Calculated properties

Task: estimate the PET-OMat-S (machine-learned potential) result for ordered InSbS1.5Te1.5 (Cm).
Answer: lowest optical phonon at the zone centre (negative if imaginary) -30.80 cm⁻¹

Q: What does PBEsol give for Li2AgPb (F-43m)?
A: The volume is 18.3 Å³ per atom.
Experimentally, it has a volume of 18.61 Å³/atom (diffraction).

Q: What does PBE give for Nb6AlSb (Pm-3)?
A: The density of states within about 0.2 eV of the Fermi level is 1.347 states/eV per atom.

Task: estimate the PBE result for Ba2ScBiO6 (P4/mmm).
Answer: volume 15.5 Å³ per atom

Task: estimate the PBEsol result for nickel disilicide (I4/mcm) (+2.4% biaxial strain parallel to (001), zero out-of-plane strain).
Answer: density of states within about 0.2 eV of the Fermi level 0.350 states/eV per atom, energy relative to the unstrained cell 17.88 meV/atom and mean in-plane stress, positive in tension 9.274 GPa

Task: estimate the r2SCAN result for LiTaO3 (R-3c) (remark: doubtful).
Answer: electron effective mass 0.65 electron masses

Task: estimate the PBE result for TaWC2 (P4/mmm).
Answer: formation energy -0.20 eV per atom

Q: What does PBEsol give for CeMoSi (P4/nmm) (on the lattice of CeFeSi)?
A: The density of states within about 0.2 eV of the Fermi level is 1.488 states/eV per atom.

Q: What does WC give for ordered Mg0.25Cd0.5Zn0.25Se (I-4) (remark: doubtful: it includes the strain energy of another functional's geometry)?
A: The formation energy is -0.74 eV per atom.

Task: estimate the HSE06@PBE result for KLaZr2O6 (I-42m).
Answer: computed band gap 5.64 eV

Task: estimate the SevenNet-0+D3(BJ) (machine-learned potential) result for trigonal tellurium (P3_221) (+1% [1-100] uniaxial strain, lateral dimensions fixed) (remark: doubtful: this method may have relaxed the cell to another structure than the given one).
Answer: energy relative to the unstrained cell 0.557 meV/atom and uniaxial stress, positive in tension 0.554 GPa

Task: estimate the PBE result for ZrGeN2 (R-3m) (remark: without LO-TO splitting).
Answer: highest zone-center phonon 527 cm⁻¹

Q: What does MACE-MPA-0 (machine-learned potential) give for NbTi3O8 (P2/m) (-1% biaxial strain in the (010) plane)?
A: The energy relative to the unstrained cell is 2.016 meV/atom and the mean in-plane stress, positive in tension is -2.932 GPa.

Task: estimate the PBEsol result for indium sulphide (Cc).
Answer: electron effective mass 0.19 electron masses

Q: What does PBE give for stannic oxide (P4_2/nmc) (remark: doubtful: the cell is unstable against strain in DFT)?
A: The elastic constant C11 is 237.3 GPa, the elastic constant C12 is 217.7 GPa, the elastic constant C13 is 71.65 GPa, the elastic constant C33 is 191.1 GPa and the elastic constant C44 is -4.51 GPa.

Q: What does PBEsol give for TlBPAs (R3m)?
A: The volume is 19.7 Å³ per atom.